{"formula": "NbWC2", "sg": "Pmm2, no. 25", "xc": "revTPSS", "average volume per atom [Å³ per atom]": 10.9}
{"formula": "orthorhombic Ba2SiO4", "case": "at a pressure of 3 GPa", "xc": "GGA-PBEsol", "average volume per atom [Å³ per atom]": 15.1, "lab value": "Ba2SiO4 (Pnma) at ambient pressure: volume 15.84 Å³/atom (diffraction)"}
{"formula": "Fe3NiP4", "sg": "Pm, no. 6", "case": "+1.5% uniaxial deformation along [100]", "xc": "GGA-PBEsol", "average volume per atom [Å³ per atom]": 11.2}
{"formula": "Si3Sb4", "sg": "P63/m, no. 176", "xc": "PET-OMAD-S (machine-learned potential)", "average volume per atom [Å³ per atom]": 31.2}
{"formula": "ordered W0.75Mo0.25S2", "sg": "Pmm2, no. 25", "case": "under biaxial strain of -0.5% in the (010) plane", "xc": "PET-OMat-S+D3(BJ) (machine-learned potential)", "average volume per atom [Å³ per atom]": 17.5}
{"formula": "TiO2", "sg": "P42/nmc, no. 137", "xc": "LAK", "average volume per atom [Å³ per atom]": 10.1, "lab value": "TiO2 (P42/mnm): volume 10.38 Å³/atom (diffraction)"}
{"formula": "InAlPAs", "sg": "P3m1", "case": "+0.5% biaxial strain in the (0001) plane", "xc": "GFN1-xTB (tight binding)", "average volume per atom [Å³ per atom]": 23.9}
{"formula": "FeCoNi", "sg": "I4mm", "xc": "EAM (force field)", "average volume per atom [Å³ per atom]": 11.3}
{"formula": "InGaSSe", "sg": "P-6m2, no. 187", "xc": "SevenNet-0+D3(BJ) (machine-learned potential)", "average volume per atom [Å³ per atom]": 25.8}
{"formula": "MgCdHF3", "sg": "Cmcm, no. 63", "case": "at a pressure of 6 GPa", "xc": "PET-OMat-S (machine-learned potential)", "average volume per atom [Å³ per atom]": 12.1}
{"formula": "ScGeSbTe4", "sg": "Cmme, no. 67", "xc": "MACE-MPA-0 (machine-learned potential)", "average volume per atom [Å³ per atom]": 30.6}
{"formula": "CoZnTe2", "sg": "P-4m2, no. 115", "case": "under biaxial strain of +1.5% in the (001) plane", "xc": "GGA-PBEsol", "average volume per atom [Å³ per atom]": 25.7}
{"formula": "ZrSi6C7", "sg": "I-4m2", "xc": "PET-OMat-S (machine-learned potential)", "average volume per atom [Å³ per atom]": 11.3}
{"formula": "LuGaO3", "sg": "P63cm, no. 185", "xc": "GGA-PBEsol", "average volume per atom [Å³ per atom]": 11.8}
{"formula": "ordered Zr0.5Hf0.5O2", "sg": "P21, no. 4", "xc": "GGA-PBEsol", "average volume per atom [Å³ per atom]": 11.5}
{"formula": "TiMoRu3Ni3", "sg": "P4mm", "xc": "vdW-DF2", "average volume per atom [Å³ per atom]": 14.2}
{"formula": "AgLi5AlSn", "sg": "R3m, no. 160", "case": "-2.4% uniaxial deformation along [0001]", "xc": "PET-OMAD-S (machine-learned potential)", "average volume per atom [Å³ per atom]": 16.3}
{"formula": "Ca2Zn3O5", "sg": "Immm, no. 71", "xc": "MACE-MPA-0 (machine-learned potential)", "average volume per atom [Å³ per atom]": 12.3}
{"formula": "Na2Au2TeSe", "sg": "P4mm, no. 99", "case": "at a pressure of 0.5 GPa", "xc": "LDA", "average volume per atom [Å³ per atom]": 21.7}
{"formula": "Co3Pt2Ni3", "sg": "P-4m2", "case": "+1.6% biaxial strain in the (001) plane", "xc": "EAM (force field)", "average volume per atom [Å³ per atom]": 11.7}
{"formula": "MgCdW2O6", "sg": "Pmn21, no. 31", "xc": "PET-OMAD-S (machine-learned potential)", "average volume per atom [Å³ per atom]": 10.8}
{"formula": "GeSSe", "sg": "Pc, no. 7", "xc": "GGA-PBEsol", "average volume per atom [Å³ per atom]": 25.1}
{"formula": "TiCo6Ge6", "sg": "P6/mmm, no. 191", "xc": "MACE-MPA-0 (machine-learned potential)", "average volume per atom [Å³ per atom]": 13.1}
{"formula": "V6GaPb", "sg": "Pm-3, no. 200", "xc": "GGA-PBEsol", "average volume per atom [Å³ per atom]": 14.3}
{"formula": "SrZrPd2Bi2", "sg": "R3m, no. 160", "xc": "GGA-PBEsol", "average volume per atom [Å³ per atom]": 24.8}
{"formula": "Ca2TiSiO6", "sg": "Fm-3m", "xc": "GGA-PBEsol", "average volume per atom [Å³ per atom]": 10.1, "lab value": "volume 10.17 Å³/atom (diffraction)"}
{"formula": "Si", "sg": "C2/m, no. 12", "case": "under biaxial strain of +0.8% in the (001) plane", "xc": "modified Tersoff (force field)", "average volume per atom [Å³ per atom]": 21.2, "lab value": "unstrained Si (Fd-3m): volume 20.02 Å³/atom (diffraction)"}
{"formula": "Pb2ZrSnO6", "sg": "R3m, no. 160", "case": "under biaxial strain of -0.8% in the (0001) plane", "xc": "LDA", "average volume per atom [Å³ per atom]": 13.7}
{"formula": "trigonal Te", "sg": "P3121, no. 152", "case": "-2.25% uniaxial deformation along [11-20]", "xc": "GGA-PBEsol", "average volume per atom [Å³ per atom]": 31.7, "lab value": "unstrained Te (P3121): volume 33.99 Å³/atom (diffraction)"}
{"formula": "LuRh3C", "sg": "Pm-3m, no. 221", "xc": "r²SCAN", "average volume per atom [Å³ per atom]": 14.1}
{"formula": "MgZn5Se6", "sg": "P3m1, no. 156", "case": "under biaxial strain of -0.8% in the (10-10) plane", "xc": "CHGNet 0.3.0 (machine-learned potential)", "average volume per atom [Å³ per atom]": 24.0}
{"formula": "HfZrSn2S8", "sg": "C2/m", "xc": "GGA-PBE", "average volume per atom [Å³ per atom]": 24.2}